DFT results

Q: What does PET-OMat-S (machine-learned potential) give for HgCuBrI [P3m1]?
A: The energy of formation is -0.23 eV per atom.

Task: estimate the DFT-r2SCAN result for CsRb₃Cd₄O₂Te₄ [P1].
Answer: energy of formation -1.08 eV per atom

When unstrained SnS (orthorhombic layered, Pnma) is measured, the smallest direct gap is 1.33 eV (single crystal, 300 K, spectroscopic ellipsometry).
Q: What does DFT-r2SCAN give for TlI-type SnS ((001) in-plane biaxial strain of +1%)?
A: The calculated smallest direct gap is 1.050 eV.

Q: What does BLYP give for Na₂FeBr₄ [Cmmm] (↑↑↓) (remark: doubtful)?
A: The energy relative to the parallel start is 23.15 meV per Fe atom.

Task: estimate the DFT-PBEsol result for KBi2NbO6 [R3].
Answer: calculated smallest direct gap 3.050 eV

Task: estimate the WC result for PbGe₃ [P4̄m2].
Answer: calculated band gap 0.00 eV

Q: What does r2SCAN+rVV10 give for Re₂MoTe₆ [C2/m]?
A: The density of states within about 0.2 eV of the Fermi level is 0.608 states/eV per atom.

Task: estimate the DFT-HSE06 result for AgCd₂AlS₄ [Aem2].
Answer: energy relative to the I-42m order 42.34 meV/atom

Task: estimate the DFT-PBEsol result for Fe₃Ni [Immm].
Answer: lattice constant a 2.884 Å, lattice constant b 3.921 Å, lattice constant c 7.825 Å, density 8.491 g/cm³, mean distance to the nearest neighbour 2.415 Å and shortest distance from Fe to its first shell of neighbours 2.409 Å

Q: What does BEEF-vdW give for Cd₃HfRh₈ [P3m1]?
A: The density of states within about 0.4 eV of the Fermi level is 0.861 states/eV per atom.

Task: estimate the DFT-PBEsol result for Pd3Cd [Pm-3m] (on the lattice of Pd3In).
Answer: Poisson's ratio (Hill average) 0.380, longitudinal speed of sound in a polycrystal 4.329 km/s, transverse speed of sound in a polycrystal 1.904 km/s and elastic Debye temperature 255.9 K

Task: estimate the BEEF-vdW result for Hf₅AlRh₄ [P4/mmm] (at p = 3 GPa).
Answer: density of states within about 0.2 eV of the Fermi level 0.797 states/eV per atom

Q: What does DFT-HSE06 give for La₃IrNi₂Pb₃ [P6̄2m] ((0001) in-plane biaxial strain of -2.25%)?
A: The calculated band gap is 0.00 eV.

Q: What does SevenNet-l3i5 (machine-learned potential) give for PtRhCo₈ [P4/m]?
A: The volume is 11.6 Å³ per atom.

Task: estimate the PBEsol+DMFT result for FeB₂ [P6/mmm].
Answer: largest lasting moment of a d shell in the paramagnet 0.411 μB, largest instantaneous moment of a d shell 1.696 μB and mass enhancement of the quasiparticles 1.493

Q: What does HISS give for VRu₇ [Fm3̄m]?
A: The volume is 13.1 Å³ per atom.

Q: What does DFT-HSE06 give for Ca4Al2Ge2AsP [Pm] (on the lattice of Sr4Al2Ge2AsP)?
A: The onset of strong absorption (10 per μm) is 1.208 eV, the reflectance at 589 nm is 36.69 %, the refractive index at 589 nm is 3.742, the refractive index at 193 nm is 1.145 and the extinction coefficient at 193 nm is 1.898.

Q: What does DFT-HSE06 give for Ca2HfSe4 [I4/mmm]?
A: The energy of formation is -1.63 eV per atom.

Q: What does DFT-PBEsol give for CrWN₂ [Cm] ((001) in-plane biaxial strain of -0.75%)?
A: The volume is 9.2 Å³ per atom.

Experimentally, ScTe (P63/mmc) has a = 4.122, c = 6.735 Å (NiAs type) and a density of 5.65 g/cm³ (hexagonal, 298 K).
Task: estimate the DFT-r2SCAN result for NiAs-type ScTe.
Answer: lattice constant a 4.144 Å, lattice constant c 6.925 Å, density 5.564 g/cm³, mean distance to the nearest neighbour 2.953 Å, shortest distance from Sc to its first shell of neighbours 2.953 Å and longest distance from Sc to its first shell of neighbours 2.953 Å

Q: What does DFT-r2SCAN give for Cd5Al2 [C2/c]?
A: The density is 7.023 g/cm³, the mean distance to the nearest neighbour is 2.918 Å, the lattice constant a is 13.63 Å, the lattice constant b is 5.240 Å, the lattice constant c is 8.174 Å and the β of the conventional cell is 93.50 °.

Experimentally, Sn0.1Ge0.9 (alloy, Fd-3m) has a smallest direct gap of 0.53 eV (film, 59 nm, 82 K, photovoltage spectroscopy).
Q: What does mBEEF give for ordered Sn₀.₁Ge₀.₉ [I4̄m2]?
A: The calculated band gap is 0.00 eV.

When BiOBr (P4/nmm) is measured, the smallest direct gap is 3.0 eV (293 K, optical absorption).
Q: What does evGW0@r2SCAN give for tetragonal BiOBr?
A: The calculated smallest direct gap is 4.133 eV and the median energy of the optical transitions is 7.387 eV.

Q: What does EAM (force field) give for Ti7W5 [Cmmm] (-1.5% biaxial strain in the (001) plane)?
A: The energy relative to the unstrained cell is 5.558 meV/atom and the mean in-plane stress, positive in tension is -3.537 GPa.